Computed values

WMoTe2S2 (Pmn21) by r2SCAN+rVV10 -> magnetization M 0.00 μB per atom
BeZrO<sub>3</sub> (#167) by DFT (r2SCAN) -> calculated lowest direct bandgap 4.91 eV
Nd<sub>2</sub>Cd<sub>5</sub>S<sub>8</sub> (#10) by Meep, on r2SCAN with the gap of HSE06 -> wire-grid extinction ratio (ER) at λ = 193 nm 36.4 dB, transmission of the wire grid at 193 nm 24 %
Ni3Sn-type Ti<sub>3</sub>In by DFT (r2SCAN) -> magnetization M 0.00 μB per atom
Ag<sub>2</sub>ZnSiTe<sub>4</sub> (#82), temperature: 600, bands: hse06, carriers: holes, doping: 19 by AMSET without the carriers' screening of phonons (r2SCAN's bands fitted to HSE06's, with spin-orbit coupling) -> S (AMSET, p = 10¹⁹ cm⁻³, T = 600 K) 350 μV/K, p-type PF_max (AMSET, 600 K) 17.3 μW/(cm K²), maximum p-type power factor along the best axis at 600 K from AMSET 18.0 μW/(cm K²), thermoelectric power factor (PF) anisotropy ratio, best/worst axis, with hole doping optimized for the best axis (AMSET, T = 600 K) 1.1, p-type zT_max at 600 K for an assumed κ<sub>lat</sub> 0.61
OsSiS (#31) by hybrid DFT (HSE06) -> calculated energy gap 1.43 eV
ZnGa<sub>2</sub>GeN<sub>4</sub> (#121) by hybrid DFT (HSE06) -> calculated lowest direct bandgap 3.00 eV, D<sub>calc</sub> 6.10 g/cc, signed distance to the hull of all other phases (positive above) 9 meV/atom [measured: ZnGa2GeN4 (alloy, P63mc): band gap 3.02 eV]
ZnSn<sub>2</sub>TeO<sub>8</sub> (#12) by DFT (r2SCAN) -> mean atomic volume 11.7 Å³ per atom
Tl<sub>3</sub>ReO<sub>6</sub> (#2) by hybrid DFT (HSE06) -> calculated lowest direct bandgap 2.94 eV, calculated E<sub>g</sub> (with SOC) 2.80 eV
RbKBa2Ti2Nb2O12 (Pm) by DFT (r2SCAN) -> magnetization M 0.00 μB per atom
CdGa<sub>2</sub>SiP<sub>4</sub> (#82) by DFT (r2SCAN) -> formation enthalpy -0.37 eV per atom
CaY<sub>4</sub>Ni<sub>2</sub>Bi (#140) by DFT (r2SCAN) -> formation enthalpy -0.45 eV per atom
LiYCd<sub>2</sub>Te<sub>4</sub> (#156), bands: hse06, direction: fastest, kelvin: 300, field: 100, length: 50, deformation: 0.5 by ensemble Monte Carlo (on r2SCAN's valleys corrected by HSE06, with an input set by hand) (remark: with an input chosen by hand) -> electron drift velocity at 100 kV/cm 0.63 10⁷ cm/s, ensemble-averaged electron energy at a field strength of 100 kV/cm 0.129 eV, mean electron velocity over the first 50 nm of travel (E = 100 kV/cm) 0.58 10⁷ cm/s, longitudinal electron mobility (∥ E, Monte Carlo) 65 cm2/V·s
K<sub>2</sub>HfO<sub>3</sub> (#36) by r2SCAN0 -> mean atomic volume 20.6 Å³ per atom
Ta<sub>2</sub>W<sub>3</sub>Si<sub>10</sub> (#12), (1 1 0) surface by DFT (r2SCAN) -> E<sub>vac</sub> − E<sub>F</sub> 4.01 eV
Ca7Si16O39 (R-3) by DFT (r2SCAN) -> ε<sub>inf</sub> 2.25, lowest optical phonon frequency at Γ 11 cm^-1, frequency of the highest optical mode at the Γ point (LO–TO splitting included) 1249 cm^-1
La<sub>2</sub>ZrTiO<sub>4</sub>N<sub>2</sub> (#4) by DFT (r2SCAN) -> D<sub>calc</sub> 6.37 g/cc, signed distance to the hull of all other phases (positive above) 30 meV/atom, cohesive energy per atom 6.92 eV per atom
Tl<sub>2</sub>Nb<sub>2</sub>O<sub>7</sub> (#46), gap: HSE06, wavelength: 248, period: 100, width: 30, height: 150 by r2SCAN with the gap of HSE06, with independent particles -> n<sub>film</sub>(248 nm) 3.23, film k at 248 nm 1.10
Nb<sub>2</sub>CN (#194), (10-14) surface by DFT (r2SCAN) -> surface energy 2.19 J m-2
Th<sub>4</sub>CSe<sub>3</sub> (#166) by DFT (PBEsol) -> ω<sub>log</sub> 11.4 meV, London penetration depth λ<sub>L</sub> in the clean limit 55 nm, ξ<sub>clean</sub> 2485 nm, twice the first moment of the Eliashberg function α²F(ω) 124 meV²
Mo2Si (I4/mcm), (111) surface by DFT (r2SCAN) -> E<sub>vac</sub> − E<sub>F</sub> 4.28 eV
Th2Te5 (Cmcm) by r2SCAN+D4 -> E<sub>p</sub>,mid/E<sub>p</sub>,max of the three principal plasma energies 0.99, flat-surface solar absorptance 58 %
YPtSbO<sub>6</sub> (#149) by DFT (r2SCAN) -> mean linear thermal expansion coefficient at room temperature within the full quasi-harmonic approximation (r2SCAN) 4.1 10⁻⁶/K, r²SCAN fraction of the positive part of CTE(300 K) compensated by modes with γ<sub>i</sub> < 0 6 %
SrSnN2 (R-3m), carriers: electrons, per-atom: 0.1 by DFT (r2SCAN) -> r2SCAN superconducting transition temperature at a doping of 0.1 electrons per atom 15.7 K, anisotropic T<sub>c</sub> at a doping of 0.1 electrons per atom (r2SCAN) 16.2 K, r2SCAN λ<sub>ep</sub> at 0.1 e⁻/atom doping 0.86, Allen-Dynes logarithmic average frequency ω<sub>ln</sub> for n-type doping of 0.1 carriers per atom, calculated with r2SCAN 25.9 meV
Cs4HgZnP2 (R-3m) by hybrid DFT (HSE06) -> formation enthalpy -0.34 eV per atom
Y<sub>2</sub>CTe (#166) by r2SCAN+rVV10 -> modulus of rigidity (G) 62 GPa, Young's modulus E 152 GPa
Ca2LaY5Te8 (R-3m) by r2SCAN+rVV10 -> magnetization M 0.00 μB per atom
NH<sub>4</sub>Na<sub>2</sub>Tl<sub>3</sub>Be<sub>2</sub>InAlF<sub>14</sub> (#1) by a fit to the RPA's screening (on r2SCAN's bands) -> screening parameter 1.30 Å⁻¹
Fe<sub>4</sub>Ge (#166) by DFT (r2SCAN) -> magnetization M 2.03 μB per atom
Sc<sub>2</sub>RuAl (#225), (3 1 1) surface by DFT (r2SCAN) -> E<sub>vac</sub> − E<sub>F</sub> 3.60 eV
YSi<sub>3</sub> (#139) by DFT (r2SCAN) -> D<sub>calc</sub> 4.07 g/cc, signed distance to the hull of all other phases (positive above) 161 meV/atom, cohesive energy per atom 4.85 eV per atom, total DOS at the Fermi energy 0.34 per eV per atom
PtTe4 (R-3m) by r2SCAN+rVV10 -> E<sub>p</sub>,mid/E<sub>p</sub>,max of the three principal plasma energies 0.80, flat-surface solar absorptance 13 %, light transmittance τ<sub>v</sub> of a layer of thickness 10 nm under daylight illumination 24 %, −Re(ε)/Im(ε) at a wavelength of 532 nm 2.38, power reflection coefficient at 532 nm 85 %, absolute reflectance anisotropy between polarizations at 532 nm 4 points